| Compound | Symmetry | System | Theory | Remark | Result | experiment |
|---|---|---|---|---|---|---|
| NaNGeO | R3m | - | WC | - | directional harmonic mean hole mass ⟨1/mh*⟩⁻¹ 1.314 m_0 | - |
| HgBe2S3 | P3m1 | - | PBEsol | - | directional harmonic mean hole mass ⟨1/mh*⟩⁻¹ 0.527 m_0; modulus of rigidity (Hill average) 38.25 GPa; Hill-averaged Young's modulus 98.59 GPa; elastic modulus C11 118.8 GPa; elastic modulus C12 44.39 GPa | - |
| Zn2STe | R3m | - | GLLB-SC | - | directional harmonic mean hole mass ⟨1/mh*⟩⁻¹ 0.253 m_0 | - |
| cubic zinc telluride | - | under biaxial strain of -1.5% in the (110) plane | rSCAN | - | directional harmonic mean hole mass ⟨1/mh*⟩⁻¹ 0.230 m_0; strain energy 4.603 meV atom⁻¹; avg. in-plane stress (+ = tension) -1.560 GPa | unstrained ZnTe (zincblende, F-43m): hole mass = 0.68 m_e (300 K) |
| Li4I3Cl | Pm-3m | - | rev-vdW-DF2 | doubtful | directional harmonic mean hole mass ⟨1/mh*⟩⁻¹ 0.884 m_0 | - |
| InAl3Sb2As2 | P-4m2 | - | PBE | - | directional harmonic mean hole mass ⟨1/mh*⟩⁻¹ 0.152 m_0 | - |
| InBPSb | R3m | under biaxial strain of +1.5% in the (0001) plane | vdW-DF-C09 | - | directional harmonic mean hole mass ⟨1/mh*⟩⁻¹ 0.133 m_0; strain energy 4.796 meV atom⁻¹; avg. in-plane stress (+ = tension) 2.250 GPa | - |
| chalcopyrite silver selenogallate | I-42d | - | PBEsol | doubtful: the gap is so narrow that the bands may be inverted | directional harmonic mean hole mass ⟨1/mh*⟩⁻¹ 0.085 m_0 | - |
| wurtzite aluminium antimonide | P6_3mc | - | LAK | - | directional harmonic mean hole mass ⟨1/mh*⟩⁻¹ 0.225 m_0 | AlSb (F-43m): hole mass = 0.4 m_e (mean value) |
| BeTe | F-43m | -1% uniaxial strain along [111] | mBJ | - | directional harmonic mean hole mass ⟨1/mh*⟩⁻¹ 0.323 m_0 | - |
| potassium bromoplatinite | P4/mmm | - | PBEsol | doubtful | directional harmonic mean hole mass ⟨1/mh*⟩⁻¹ 3.350 m_0 | - |
| cadmium diarsenide | I4_122 | - | WC | doubtful: the gap is so narrow that the bands may be inverted | directional harmonic mean hole mass ⟨1/mh*⟩⁻¹ 0.165 m_0 | hole mass = 0.094 m_e (along c, cyclotron resonance) |
| stishovite (SiO2) | P42/mnm | at 2 GPa | PBE | - | directional harmonic mean hole mass ⟨1/mh*⟩⁻¹ 1.273 m_0 | - |
| ScGaAlN3 | P3m1 | - | LDA | - | directional harmonic mean hole mass ⟨1/mh*⟩⁻¹ 0.690 m_0; modulus of rigidity (Hill average) 166.4 GPa; Hill-averaged Young's modulus 410.1 GPa; elastic modulus C11 511.6 GPa; elastic modulus C12 143.9 GPa | - |
| Mg2SiGeO6 | R3 | - | rSCAN | - | directional harmonic mean hole mass ⟨1/mh*⟩⁻¹ 2.175 m_0 | - |
| Mg2SiO4 | Fd-3m | - | BLYP | doubtful | directional harmonic mean hole mass ⟨1/mh*⟩⁻¹ 3.373 m_0 | - |
| zinc-blende gallium monophosphide | F-43m | at 2 gigapascals | PBEsol | - | directional harmonic mean hole mass ⟨1/mh*⟩⁻¹ 0.213 m_0; modulus of rigidity (Hill average) 53.53 GPa; Hill-averaged Young's modulus 134.8 GPa; elastic modulus C11 143.0 GPa; elastic modulus C12 68.64 GPa | GaP (F-43m) at ambient pressure: shear modulus = 56.5 GPa, Young's modulus = 142 GPa, C12 = 62.03 GPa; GaP (cubic, F-43m) at ambient pressure: hole mass = 0.6 m_e, C11 = 140.5 GPa |
| gallium(III) antimonide-I | - | at 2 gigapascals | WC | doubtful: the gap is so narrow that the bands may be inverted | directional harmonic mean hole mass ⟨1/mh*⟩⁻¹ 0.036 m_0 | GaSb (F-43m) at ambient pressure: hole mass = 0.06 m_e (smallest effective mass) |
| cubic boron monoarsenide | F-43m | under biaxial strain of -1.2% in the (111) plane | WC | - | directional harmonic mean hole mass ⟨1/mh*⟩⁻¹ 0.233 m_0 | - |
| zinc-blende indium monophosphide | - | - | PBEsol+D3(BJ) | - | directional harmonic mean hole mass ⟨1/mh*⟩⁻¹ 0.131 m_0 | hole mass = 0.4 m_e (averaged) |
| rock-salt calcium monosulfide | - | at 2 gigapascals | r2SCAN | - | directional harmonic mean hole mass ⟨1/mh*⟩⁻¹ 0.499 m_0 | - |
| Al4PAs3 | R3m | - | PBE+D3 | - | directional harmonic mean hole mass ⟨1/mh*⟩⁻¹ 0.269 m_0 | - |
| fluorite-type strontium dichloride | - | - | PBE | - | directional harmonic mean hole mass ⟨1/mh*⟩⁻¹ 1.117 m_0 | - |
| Cd3ZnS4 | P-4m2 | - | PBEsol | - | directional harmonic mean hole mass ⟨1/mh*⟩⁻¹ 0.292 m_0; modulus of rigidity (Hill average) 20.25 GPa; Hill-averaged Young's modulus 55.06 GPa; elastic modulus C11 98.24 GPa; elastic modulus C12 38.66 GPa | - |